crystal, space group, theory, calculated bandgap energy [eV], experiment
orthorhombic NbMoIr2, Pmm2, r2SCAN meta-GGA, 0.0, -
monoclinic sodium ditellurite, C2/c, HSE06 hybrid DFT, 4.0, -
trigonal Li2CuN, P-3m1, HSE06 hybrid DFT, 0.4, -
rhombohedral manganic oxide, R-3, HSE06 hybrid DFT, 2.2, "Mn2O3 (ζ, perovskite, P-1): band gap = 0.45 eV (direct)"
tetragonal Rb2Mn2HCl5, P4/mmm, r2SCAN+U+rVV10, 4.0, -
monoclinic Li5Pd6In5, C2/m, r2SCAN+rVV10, 0.0, -
monoclinic Bi2AlS4Br, C2/m, HSE06+D3, 2.4, -
orthorhombic Ag2BaSnSe4, I222, HSE06 hybrid DFT, 1.0, "band gap = 1.42 eV (298 K, diffuse reflectance)"
tetragonal YAgTe2, P-42_1m, HSE06 hybrid DFT, 1.4, -
rhombohedral ZnSi4P4Br2, R-3m, HSE06 hybrid DFT, 1.2, -
trigonal Mn5AsTe8, P3m1, HSE06 hybrid DFT, 0.8, -
tetragonal LiAcF4, I4_1/a, HSE06 hybrid DFT, 9.3, -